First-principles data

According to HSE06, Ba2RuO2Se2 (C2/m) (remark: doubtful: it includes the strain energy of another functional's geometry) has a formation energy from the elements of -1.82 eV atom⁻¹.
According to revTPSS, Sr2MgSb2 (Cmc2_1) (remark: doubtful: it includes the strain energy of another functional's geometry) has a formation energy from the elements of -0.98 eV atom⁻¹.
According to MACE-MPA-0 (machine-learned potential), Er4Co4BC3 (Fmmm) has a formation energy from the elements of -0.32 eV atom⁻¹.
At the SCAN level, Hf4AlC3 (P6_3/mmc) shows a formation energy from the elements of -0.97 eV atom⁻¹.
According to r2SCAN+SOC, PtCu3 (I4/mmm) has a formation energy from the elements of -0.13 eV atom⁻¹. As measured, PtCu3 (Pm-3m) has a formation enthalpy of -43.19 kJ/mol (powder, direct synthesis calorimetry).
At the optPBE-vdW level, NaLuPo2 (R-3m) (remark: doubtful: it includes the strain energy of another functional's geometry) shows a formation energy from the elements of -1.04 eV atom⁻¹.
At the r2SCAN+rVV10 level, WReS2Se2 (Cm) (remark: doubtful: it includes the strain energy of another functional's geometry) shows a formation energy from the elements of -0.53 eV atom⁻¹.
According to BLYP, Cu3Ag6Pd3Sn4 (Cm) (remark: doubtful: it includes the strain energy of another functional's geometry) has a formation energy from the elements of 0.10 eV atom⁻¹.